Computed values

tetragonal CoNi4 (I4/m, no. 87) / GGA-PBEsol / mean atomic volume 10.4 Å³ per atom
monoclinic C3H9ClSi (P2_1/m, no. 11), under an applied pressure of 0.5 GPa / r2SCAN+rVV10 / mean atomic volume 10.2 Å³ per atom; vs expt.: C3H9ClSi (P21/m) at ambient pressure: volume = 11.72 Å³/atom (157 K, diffraction)
Ni2Au3CuSn6 (P-31c), at 4 GPa / PET-MAD-S 1.6 (machine-learned potential) / mean atomic volume 19.1 Å³ per atom
orthorhombic MoPd (Pmma, no. 51) / PET-OMAD-S (machine-learned potential) / mean atomic volume 14.7 Å³ per atom